crystal, symmetry, system, method, remark, result, measured
ordered Sr2NiPt3Si1.5Ge2.5, Fmm2, -, vdW-DF3-opt2, -, theoretical band gap 0.00 eV, -
TiNbRu6, P4/mmm, "neutral Ru vacancy (next to 4 Nb and 8 Ru), 32-atom cell, from the pure elements", PBEsol, -, formation energy 2.22 eV, -
BaAgP, P63/mmc, "(11-20) face, 11.1 Å film", r2SCAN+SOC, -, theoretical band gap 0.52 eV, -
BaSrPdAl, R3m, "neutral Ba-on-Sr antisite, 28-atom cell", r2SCAN, -, density of states within about 0.4 eV of the Fermi level 0.872 states/eV per atom, -
InGa4NAs4, R3m, "neutral vacant N site, 40-atom cell, from the pure elements", r2SCAN+D4, doubtful: it includes the strain energy of another functional's geometry, formation energy 1.30 eV, -
TiClI2, Ama2, -, r2SCAN, doubtful: the cell's symmetry or starting geometry may have kept it from a lower structure, density of states within about 0.4 eV of the Fermi level 0.463 states/eV per atom; spin polarisation near the Fermi level 93.39 %; largest spin moment on one atom 0.886 μB, -
Na2CrF4, P21/c, -, r2SCAN, -, net magnetic moment 0.57 μB/atom, -
TiTaWMo, F-43m, "neutral Mo-on-W antisite, 32-atom cell", HISS, -, density of states within about 0.4 eV of the Fermi level 0.984 states/eV per atom, -
ordered Sn0.5Ge0.0625Si0.4375, P-4, "substitutional Ga on the Sn site (site 2 of 4), 1 in 16", r2SCAN, -, lattice constant a 5.968 Å; lattice constant c 12.03 Å; mean distance from the doped site to its 4 nearest neighbours 2.561 Å; change in volume per atom -1.335 %, -
V2ReMoS8, Pmm2, "neutral Mo interstitial, 24-atom cell", r2SCAN+rVV10, -, density of states within about 0.4 eV of the Fermi level 0.256 states/eV per atom; spin polarisation near the Fermi level 26.06 %; net spin moment of the cell 4.016 μB; largest spin moment on one atom 2.118 μB, -
zircon-type LuVO4, I41/amd, "Te substituting for V, 1 in 8", HSE06, -, lattice constant a 7.054 Å; lattice constant c 6.287 Å; mean distance from the doped site to its 4 nearest neighbours 1.893 Å; change in volume per atom 1.753 %, -
YSiO, R-3m, "(11-20) face, 5.6 Å film", PBEsol, -, surface energy 1.40 J/m2, -
Ta3O7F, Cmmm, -, HSE06, -, lattice constant a 6.435 Å; lattice constant b 10.71 Å; lattice constant c 3.834 Å, "a = 6.478, b = 10.496, c = 3.907 Å (on the paper's own axes)"
TaBSe, R-3m, "neutral vacant Ta site, 24-atom cell, from the pure elements", optB88-vdW, doubtful: it includes the strain energy of another functional's geometry, formation energy 4.25 eV, -
Cd3Y3PtCu2, P-62m, -, PET-OMat-S (machine-learned potential), -, bulk modulus 77 GPa, -
baddeleyite-type TiO2, P21/c, "(010) face, 4.9 Å film", LDA, -, electron affinity 4.23 eV, "TiO2 (rutile, P42/mnm): electron affinity 4 eV"